r2SCAN meta-GGA gives Ca₂Pd₃Ag intermetallic (R3̄m, No. 166) a volume per atom of 19.4 Å³ per atom.
GGA-PBEsol gives gadolinium aluminum telluride (GdAlTe₂) (P1, No. 1) a volume per atom of 25.8 Å³ per atom.
HSE06 hybrid DFT gives Ag₅Li intermetallic (Pmmm, No. 47) a volume per atom of 17.3 Å³ per atom.
PET-OMat-S (machine-learned potential) predicts that BeCdSe2 (Pmn21) has a volume per atom of 22.8 Å³ per atom.
SCAN+rVV10 predicts that HfTa (Fd-3m) has a volume per atom of 19.0 Å³ per atom.
optB88-vdW gives Cu₄Sn intermetallic (I4/m, No. 87) (-0.8% equibiaxial strain in (001)) a volume per atom of 13.9 Å³ per atom.
DFT-LDA predicts that NaBC (P63/mmc) (-3% biaxial strain in the (0001) plane) has a volume per atom of 8.6 Å³ per atom.
r2SCAN meta-GGA gives BeZnTeSe (Cc, No. 9) a volume per atom of 22.5 Å³ per atom.
optB88-vdW gives MgGeSb₂O₈ (C2/m, No. 12) a volume per atom of 12.7 Å³ per atom.
GGA-PBEsol gives NbRhCu4 (F-43m) a volume per atom of 12.5 Å³ per atom.
rVV10 predicts that VNO₂F₆ (Cmmm, No. 65) (under an applied pressure of 1 GPa) has a volume per atom of 12.0 Å³ per atom.
r2SCAN meta-GGA predicts that Cs₂Y₂S₃Te (P3m1, No. 156) (-1.5% equibiaxial strain in (0001)) has a volume per atom of 30.8 Å³ per atom.
vdW-DF-cx gives lanthanum iridium hydride (LaIrH₆) (R3̄m, No. 166) a volume per atom of 9.1 Å³ per atom.
r2SCAN meta-GGA predicts that wurtz-stannite Cu₂CdSiS₄ (-1.5% [010] uniaxial strain) has a volume per atom of 19.0 Å³ per atom. In the lab, unstrained Cu2CdSiS4 (Pmn21) shows a volume of 19.24 Å³/atom (diffraction).
r2SCAN meta-GGA gives indium gallium yttrium phosphide (InGaY₄P₆) (Cm, No. 8) a volume per atom of 26.3 Å³ per atom.
GGA-PBEsol gives francium cadmium telluride (Fr₂CdTe₂) (Ibam, No. 72) a volume per atom of 45.8 Å³ per atom.
GGA-PBEsol gives VIr₂Zn intermetallic (P4/mmm, No. 123) (-1% equibiaxial strain in (001)) a volume per atom of 13.4 Å³ per atom.
MS-B86bl predicts that YPd (Cmcm) has a volume per atom of 22.5 Å³ per atom.
MACE-MPA-0 (machine-learned potential) gives cobalt tin silicide (CoSnSi) (P2₁/m, No. 11) a volume per atom of 15.8 Å³ per atom.
GGA-PBEsol predicts that LiScSSe (P3m1, No. 156) has a volume per atom of 20.5 Å³ per atom.
GGA-PBEsol gives Ta₃NbRu₆ intermetallic (Amm2, No. 38) a volume per atom of 15.3 Å³ per atom.
PET-OMat-S (machine-learned potential) predicts that zinc-blende beryllium sulphide (F4̄3m, No. 216) (+2% equibiaxial strain in (110)) has a volume per atom of 15.0 Å³ per atom.
DFT-LDA gives CdIn2GeSb2As2 (Fmm2) a volume per atom of 28.9 Å³ per atom.
r2SCAN meta-GGA predicts that CoAlF5 (Immm) has a volume per atom of 11.5 Å³ per atom.